| crystal | space group | method | static relative permittivity | expt. |
|---|---|---|---|---|
| fergusonite SmNbO₄ | - | DFT-HSE06 | 20.5 | static permittivity 17.3 (polycrystal, 95.6% dense, Hakki-Coleman microwave resonator) |
| wolframite-type MnMoO₄ | - | PBE+U | 19.1 | MnMoO4 (C2/m): static permittivity 9.32 (polycrystal, 97% dense, microwave dielectric measurement) |
| scheelite-type CaMoO₄ | I4₁/a | r2SCANh | 10.6 | static permittivity 9.5 (ceramic, microwave, sintered with Y2O3-Li2O aid at 775 C) |
| Si | - | DFT-PBE | 13.0 | static permittivity 11.7 (cubic, 298 K) |
| monoclinic Sr₂InNbO₆ | P2₁/c | DFT-PBEsol | 26.1 | Sr2InNbO6 (phase not stated): static permittivity 26 (ceramic, microwave frequency) |
| triclinic K₂Mo₂O₇ | P1̄ | BLYP | 13.1 | static permittivity 7.5 (triclinic, ceramic, microwave frequency, sintered at 460 °C) |
| zinc-blende BP | F-43m | revPBE+D3 | 9.3 | static permittivity 11 (zincblende, 300 K) |
| orthorhombic Ba₂TiGe₂O₈ | Cmm2 | r2SCANh | 20.5 | - |
| manganocolumbite (MnNb₂O₆) | - | revPBE | 30.9 | static permittivity 22.4 (ceramic, microwave frequency) |
| CdCl2-type NiI₂ | - | PBE0 | 6.2 | static permittivity 6.2 (along c, infrared reflectivity) |
| orthorhombic TbMnO₃ | - | RPBE | 24.1 | static permittivity 18.33 (single crystal, along b, 5 K, infrared reflectivity) |
| rutile TiO₂ | - | HSEsol | 203.0 | static permittivity 100 (rutile, static) |